MoRe2Se2Te4 (space group No. 156) was studied in r2SCAN+rVV10, where its net moment equals 0.19 μB/atom. Within PBEsol, FeHg (space group No. 123) (in the PtFe lattice) is found to have a net moment of 0.00 μB/atom. CmS2 (space group No. 11) (+1.6% strain applied along the [001] axis) was studied in HSE06, where its net moment equals 0.00 μB/atom. InAgAu2Co (space group No. 156) was studied in PBEsol, where its net moment equals 0.25 μB/atom. CrLi3H6 (space group No. 12) was studied in vdW-DF2, where its net moment equals 0.30 μB/atom. RhRb3O4 (space group No. 139) (uniaxial [100] strain of -3%, laterally clamped) was studied in r2SCAN, where its net moment equals 0.25 μB/atom. Within PBEsol+SOC, C10H12Br2CuN4O2 (space group No. 2) is found to have a net moment of 0.03 μB/atom. Within BEEF-vdW, FeCo2Ga (space group Fm-3m) (at 3 GPa) is found to have a net moment of 1.25 μB/atom. In the lab, FeCo2Ga (Fm-3m) at ambient pressure shows a saturation moment per atom of 1.292 μB.